How well do first-principles methods describe K3ErSi2O7 (P63/mcm)?

Volume
- calculated, DFT (r2SCAN): 15.24 Å³/atom
- lab: 15.31 Å³/atom (diffraction)